Calculated properties

Crystal & Space group & Theory & Result & experiment \\
\hline
C$_6$H$_{12}$Cl$_2$MnN$_4$O$_2$ & P2$_1$/c, monoclinic & r2SCAN+rVV10 & C$_{44}$ 3.0 GPa; C$_{55}$ 6.3 GPa; C$_{66}$ 8.0 GPa; C$_{15}$ 3.2 GPa; C$_{25}$ -0.5 GPa; C$_{35}$ 0.4 GPa & - \\
Cu1 Ni1 Te4 & C2/m, monoclinic & DFT (r2SCAN) & average QTAIM charge of Cu 0.19 e; average QTAIM charge of Ni 0.11 e; average QTAIM charge of Te -0.07 e & - \\
pentavanadium trisilicide & I4/mcm, tetragonal & DFT (r2SCAN) & C$_{11}$ 418 GPa; C$_{12}$ 90.7 GPa; C$_{13}$ 115 GPa; C$_{33}$ 351 GPa; C$_{44}$ 134 GPa; C$_{66}$ 121 GPa & - \\
S8 Sc5 Tl1 & C2/m, monoclinic & DFT (r2SCAN) & convex hull distance ΔE$_{hull}$ 15 meV/atom; E$_{coh}$ per atom 5.29 eV per atom; theoretical density 3.61 g/cm3; SOC-corrected formation energy -2.001 eV per atom & - \\
Mg3 Ni4 Zr1 & P4/mmm, tetragonal & DFT (r2SCAN) & average Bader volume per Mg atom 5.6 Å³; average Bader volume per Zr atom 13.5 Å³; average Bader volume per Ni atom 21.8 Å³ & - \\
C3 Ca3 Se1 & P1, triclinic & DFT (r2SCAN) & C$_{11}$ 126 GPa; C$_{12}$ 25.3 GPa; C$_{13}$ 26.2 GPa; C$_{22}$ 120 GPa; C$_{23}$ 61.0 GPa; C$_{33}$ 105 GPa & - \\
B8 Fe2 Ru18 Ti9 & P4/mbm, tetragonal & DFT (r2SCAN) & volume per atom 12.3 Å³/atom & volume 12.32 Å³/atom (293 K, diffraction) \\
La2NiGa3 & Cm & DFT (r2SCAN) & average Bader volume per La atom 23.0 Å³; average Bader volume per Ni atom 18.6 Å³; average Bader volume per Ga atom 21.4 Å³ & - \\